Calculated properties

At the DFT-PBEsol level, As₃N₅ in Imm2, orthorhombic shows a me* of 0.23 m_0. At the DFT-PBE level, AlB2-type YB₂ shows an in-plane ρλ product of 10.48 10⁻¹⁶ Ω m² and a c-axis resistivity–mean free path product of 14.41 10⁻¹⁶ Ω m². According to DFT-PBE, MnAl in Pm3̄m, cubic has a total magnetic moment per atom of 0.92 μB per atom. At the PET-OMat-S (machine-learned potential) level, Ga₂Al₄SbAs₅ in P3m1, trigonal shows an average volume per atom of 24.7 Å3/atom. According to GW (G0W0 from PBE), half-Heusler LiMgP (-0.5% uniaxial strain along [110]) has a calculated minimum direct band gap of 3.469 eV. According to HSE03, LiGePO₅ in Pnma, orthorhombic has a calculated energy band gap of 5.38 eV. At the MACE-MPA-0 (machine-learned potential) level, AlBP₂ in R3m, rhombohedral (remark: without LO-TO splitting) shows a top zone-centre optical mode of 509 1/cm. According to DFT-PBEsol, fcc Ir in Fm-3m has a near-Fermi-level density of states (DOS, window half-width ≈ 0.2 eV) of 0.911 states/eV per atom, an average Fermi velocity of 7.894 10⁵ m/s, an arithmetic mean of the Voigt and Reuss shear moduli of 242.2 GPa, a Young's modulus (Voigt–Reuss–Hill average) of 602.0 GPa, a second-order elastic constant C11 of 647.5 GPa and a second-order elastic constant C12 of 261.2 GPa. Experimentally, Ir (Fm-3m) has a shear modulus of 200 GPa, a Young's modulus of 524 GPa (bulk value), a C11 of 580 GPa (fcc, 298 K) and a C12 of 242 GPa (fcc, 298 K). According to PET-OMat-S (machine-learned potential), orthorhombic CaHfO3 in Pnma (+1.5% biaxial strain in the (100) plane, other dimensions held) has a strain energy per atom of 6.374 meV per atom and a ⟨σ∥⟩ (tension positive) of 5.083 GPa. According to DFT-r2SCAN, HfTa₂C₂Si in P3̄m1, trigonal (at 5 GPa) has a lattice parameter a of 3.143 Å, a length of lattice vector c of 9.252 Å, a density ρ of 12.43 g/cm3, an average nearest-neighbor distance of 2.277 Å, a minimum first-shell coordination distance d_min of Ta of 2.156 Å and a distance from Ta to its farthest first-shell neighbor of 2.156 Å. At the AM05 level, LaYAl2O6 in I-42m (+2.4% uniaxial strain along [110], other dimensions held) shows a calculated minimum direct band gap of 3.673 eV. At the CHGNet 0.3.0 (machine-learned potential) level, InGaAsSb in P3m1 (+4.5% shear strain between [0001] and [1-100]) shows a strain energy per atom of 0.231 meV per atom and a shearing stress of 0.080 GPa. According to DFT (LDA), RuPdNiSi₆ in P3m1, trigonal has a formation energy of -0.37 eV/atom. According to DFT-PBE, Mn₂Hf₂Ti₂Si₅ in Ibam, orthorhombic has a lattice parameter a of 7.817 Å, a lattice parameter b of 16.54 Å and a length of lattice vector c of 5.086 Å. At the DFT-PBE level, ordered In₀.₅Ga₀.₅N in P3m1, trigonal (-3% biaxial strain in the (11-20) plane) shows a (112̄0) out-of-plane strain of 2.620 %. At the DFT-PBE level, BiGaO3 in P63/mmc shows an elastic Debye temperature θD of 332.2 K. According to DFT-PBEsol, W10GeSi5 in Fmm2 (+2.4% uniaxial strain along [010]) has a near-Fermi-level density of states (DOS, window half-width ≈ 0.4 eV) of 0.559 states/eV per atom, a strain energy per atom of 9.349 meV per atom and a uniaxial tensile stress (negative in compression) of 8.650 GPa. At the DFT (LDA) level, ordered NaMg₀.₅Hg₀.₅ in P6₃/mmc, hexagonal shows an average volume per atom of 24.6 Å3/atom. According to DFT (LDA), Cs₆CuAgO₂ in P6̄m2, hexagonal (-1.5% biaxial strain in the (0001) plane, other dimensions held) has a calculated minimum direct band gap of 1.483 eV. According to DFT-PBEsol, Sc3AlIn2N6 in C2/m has a calculated energy band gap of 0.90 eV. At the DFT-PBE level, Hf₂TiC₃ in P3̄m1, trigonal (+1.5% biaxial strain in the (0001) plane, other dimensions held) shows a near-Fermi-level density of states (DOS, window half-width ≈ 0.2 eV) of 0.150 states/eV per atom, a strain energy per atom of 9.124 meV per atom and a ⟨σ∥⟩ (tension positive) of 8.337 GPa. According to PW91, CSi9 in Cm has a near-Fermi-level density of states (DOS, window half-width ≈ 0.2 eV) of 0.032 states/eV per atom. According to PET-OMat-S (machine-learned potential), Ge₅Si₂C₃ in R3m, rhombohedral has an arithmetic mean of the Voigt and Reuss shear moduli of 42.28 GPa, a Young's modulus (Voigt–Reuss–Hill average) of 111.4 GPa, a second-order elastic constant C11 of 139.4 GPa, a second-order elastic constant C12 of 66.05 GPa, a second-order elastic constant C13 of 81.39 GPa and a second-order elastic constant C33 of 195.7 GPa. At the DFT-PBEsol level, HfTa₂VSi₄ in Pmm2, orthorhombic shows a calculated energy band gap of 0.00 eV. At the rVV10 level, Hf₂Si₄C₅ in R3̄m, rhombohedral shows a density ρ of 6.677 g/cm3, an average nearest-neighbor distance of 2.002 Å, a lattice parameter a of 3.140 Å, a length of lattice vector c of 46.26 Å and an average distance from the Hf site to its 6 nearest neighbors of 2.375 Å. According to DFT-PBE, ordered Mg₀.₅Zn₀.₅O in Pm, monoclinic (+1% biaxial strain in the (010) plane) has a calculated minimum direct band gap of 1.737 eV. Experiment gives Mg0.5Zn0.5O (alloy, P63mc) a band gap of 4.5 eV (film). At the DFT-PBE level, W7Mo in P-4m2 shows an average volume per atom of 16.3 Å3/atom. At the HSE06+D3(BJ) level, LiBiCl6 in R-3 shows a calculated minimum direct band gap of 1.782 eV. At the DFT-r2SCAN level, Zn2SnSiO6 in R3 shows a me* of 0.28 m_0. At the DFT (LDA) level, LiRuIn₂ in Fm3̄m, cubic (+4.5% biaxial strain in the (110) plane) shows an average volume per atom of 17.1 Å3/atom. Experimentally, unstrained LiRuIn2 (Fm-3m) has a volume of 16.69 Å³/atom (diffraction). At the GFN1-xTB (tight binding) level, WSSe in P3m1 (+0.75% uniaxial strain along [11-20]) shows a harmonic mean of the directional hole effective masses of 0.810 m_0, a strain energy per atom of 0.570 meV per atom and a uniaxial tensile stress (negative in compression) of 1.357 GPa. According to DFT-PBE, InGaAlP₃ in Cm, monoclinic (at 2 GPa) has a calculated energy band gap of 1.55 eV.